{"compound": "Cu2ZnGeSe4", "space_group": "I-4", "method": "PBEsol", "lattice constant a [Å]": 5.561, "lattice constant c [Å]": 11.066, "measured": "a = 5.607, c = 11.04 Å (powder XRD)"}
{"compound": "Mg2Cu", "space_group": "Fddd", "method": "r2SCAN+D4", "lattice constant a [Å]": 5.205, "lattice constant b [Å]": 8.935, "lattice constant c [Å]": 18.149, "measured": "a = 9.07 Å (oF48, on the paper's own axes)"}
{"compound": "RhSi", "space_group": "P21/c", "method": "revPBE", "lattice constant a [Å]": 4.625, "lattice constant b [Å]": 4.611, "lattice constant c [Å]": 5.636, "cell angle β [degrees]": 115.18, "measured": "a = 4.589, b = 4.573, c = 5.524 Å (powder, on the paper's own axes)"}
{"compound": "α-tin selenide", "space_group": "Pnma", "method": "r2SCAN+rVV10", "lattice constant a [Å]": 11.528, "lattice constant b [Å]": 4.121, "lattice constant c [Å]": 4.576, "measured": "a = 11.502, b = 4.153, c = 4.443 Å (alpha-SnSe, GeS type, orthorhombic Pnma, Pnma setting, powder x-ray diffraction, on the paper's own axes)"}